Calculated properties

We ran r²SCAN on LaPO4 [P2_1/c] and found that its volume is 12.9 Å³ per atom. When it is measured, the volume is 12.74 Å³/atom (diffraction).
When Ga3Ru(NO2)4(NO3)16 [C2] is calculated with r2SCAN+rVV10, the volume is 12.1 Å³ per atom.
When CuMoO4-III is calculated with r²SCAN, the volume is 11.1 Å³ per atom. Experiment gives it a volume of 11.13 Å³/atom (diffraction).
We ran r2SCAN+rVV10 on Tl2CO3 [C2/m] and found that its volume is 17.1 Å³ per atom.
We ran r²SCAN on LuTaGe [P4/nmm] and found that its volume is 20.1 Å³ per atom.
We ran r2SCANh on Pb15Tm8SnSb8O48 [P1] and found that its volume is 14.1 Å³ per atom.
We ran r²SCAN on Gd3YO6 [Ia-3] and found that its volume is 15.5 Å³ per atom.
We ran r²SCAN on MoCr2 [Fd-3m] and found that its volume is 12.9 Å³ per atom.